DFT results

Zr₄C₃N [Pm3̄m]
functional: SevenNet-0 (machine-learned potential)
average volume per atom: 13.0 A^3/atom

TaNbO5 [Pmc21]
functional: LDA
average volume per atom: 16.2 A^3/atom

SnSSe, freestanding sheet
functional: PBE
remark: doubtful
electron affinity: 5.18 eV

AlSb (aluminium antimonide) [R3̄m]
functional: SCAN
average volume per atom: 22.2 A^3/atom
expt.: AlSb (F-43m): volume 28.86 Å³/atom (diffraction)